## ordered Bi2Te0.75S2.25 (#6)
rVV10 results
m_h* (harmonic average over directions): 0.453 m₀
max. Γ phonon freq. (computed cell): 262.1 cm-1

## Pt2 Rh1 Sc1 (#123)
DFT-PBEsol results
Θ_D (elastic): 376.1 K

## Ag2 Cd1 S2 Se2 Si1 (#42)
DFT-PBEsol results
compression modulus: 63 GPa

## MoIr4Al3 (P4/mmm)
DFT-PBEsol results
E_f: -0.6 eV per atom

## C2 Ga2 V3 W1 (#156)
MS-PBEl results
atomic volume: 12 Å³ per atom

## Ag1 Pd1 (#12)
DFT-PBEsol results
remark: without LO-TO splitting
highest optical phonon frequency at Γ: 211 cm-1

## beta-Ga2O3, (010)-plane biaxial strain: -1.5%
PET-OMAD-S (machine-learned potential) results
average κ_L at room temperature: 16.32 W/m·K
isotropic average of the lattice thermal conductivity tensor at room temperature in the absence of isotopic disorder: 16.49 W/m·K
experiment: unstrained Ga2O3 (β, C2/m): thermal conductivity 21 W/(m K)

## YAu2AgGa2 (P-3m1)
DFT-r2SCAN results
electron-phonon resistivity at 300 K: 30 uOhm cm

## Cd1 Mg1 S3 Se1 Zn2 (#8)
r2SCAN+D3(BJ)-ATM results
atomic volume: 22 Å³ per atom

## O4 Si1 Sr2 (#11), 4 GPa
evGW0@r2SCAN results
theoretical energy band gap: 7.5 eV

## Ag1 Au2 F6 Na3 (#12)
DFT-r2SCAN results
arithmetic mean of the Voigt and Reuss shear moduli: 11.01 GPa
VRH-averaged elastic modulus E: 30.57 GPa
max. Γ phonon freq. (computed cell): 503.9 cm-1
ν_VRH: 0.388
polycrystalline longitudinal sound velocity: 3.081 km/s
S-wave velocity of the polycrystalline material: 1.317 km/s

## Ba1 Ca1 Cd2 Zn2 (#164)
PET-OMat-S (machine-learned potential) results
elastic tensor component C44: 8.99 GPa
ν_VRH: 0.333

## Bi1 Na1 Se1 Te1 (#160)
WC results
theoretical energy band gap: 1.1 eV

## As2 Ga5 N2 P1 (#8)
PET-OMat-S (machine-learned potential) results
arithmetic mean of the Voigt and Reuss shear moduli: 53.67 GPa
VRH-averaged elastic modulus E: 133.7 GPa
ν_VRH: 0.245
Vickers hardness H_V from an empirical formula: 8.104 GPa
polycrystalline longitudinal sound velocity: 5.513 km/s
S-wave velocity of the polycrystalline material: 3.202 km/s

## S2 Se1 Sr4 Te1 (#47), using the Ba4SeS2Te cell parameters
DFT-HSE06 results
remark: doubtful: two programs disagree under PBEsol
theoretical energy band gap: 3.2 eV

## Na2AgAuF4 (Pm)
DFT-r2SCAN results
S-wave velocity of the polycrystalline material: 1.739 km/s
Θ_D (elastic): 243.6 K

## B1 SrO, (001)-plane biaxial strain: -1.6%
DD-r2SCANH results
theoretical min. direct gap: 6.107 eV
experiment: unstrained SrO (NaCl structure, Fm-3m): smallest direct gap 5.79 eV (2 K, at X)

## CaMgS2 (R-3m)
DSH results
theoretical min. direct gap: 5.164 eV

## MoRh2Zn (P4/mmm)
PET-MAD-S 1.6 (machine-learned potential) results
elastic tensor component C44: 136.7 GPa
ν_VRH: 0.296
polycrystalline longitudinal sound velocity: 5.543 km/s
S-wave velocity of the polycrystalline material: 2.982 km/s
Θ_D (elastic): 411.6 K

## ordered Cd0.25Mg0.75Se (#166)
DD-RSH-CAM results
theoretical energy band gap: 2.2 eV

## Pb1 Se1 Sn1 Te1 (#5)
optB86b-vdW results
atomic volume: 31 Å³ per atom

## Ag1 Ir1 Sc2 (#123)
r2SCAN+D3(BJ)+SOC results
E_f: -0.7 eV per atom

## Cu3Au-type VIr3, 3 GPa
DFT-HSE06 results
lowest Γ-point phonon frequency excluding acoustic modes (imaginary reported as negative): 124.7 cm-1

## Ba2 Pb1 S4 Sr1 (#10)
vdW-DF3-opt1 results
theoretical energy band gap: 2.1 eV

## Au4 Pd1 Sr1 (#216)
DFT-r2SCAN results
average DOS within approximately ±0.2 eV of the Fermi level: 0.194 states/eV per atom

## Ag2 Cl6 In1 K1 (#148)
PET-OMAD-S+D3(BJ) (machine-learned potential) results
lowest Γ-point phonon frequency excluding acoustic modes (imaginary reported as negative): 38.62 cm-1

## Ru1 Ta3 W2 (#156)
PET-MAD-S 1.6 (machine-learned potential) results
elastic tensor component C44: 85.25 GPa
ν_VRH: 0.319
polycrystalline longitudinal sound velocity: 4.336 km/s
S-wave velocity of the polycrystalline material: 2.235 km/s
Θ_D (elastic): 293.2 K

## Al1 Cs2 F5 (#123)
PET-MAD-S 1.6 (machine-learned potential) results
lowest Γ-point phonon frequency excluding acoustic modes (imaginary reported as negative): 59.16 cm-1

## SrAg2O2 (P-3m1)
DFT-PBEsol results
lowest Γ-point phonon frequency excluding acoustic modes (imaginary reported as negative): 63.43 cm-1

## Br1 Cl1 O4 Pb2 Sb2 (#38), uniaxial ε_[001] = +1.6%, ε_⊥ = 0
DFT-r2SCAN results
static ε_r: 29

## Cd2 Hg1 Mg1 O4 (#65)
DFT-r2SCAN results
E_f: -1.4 eV per atom

## A15 Nb3Au
DFT-r2SCAN results
atomic volume: 18 Å³ per atom
experiment: volume 17.73 Å³/atom (diffraction)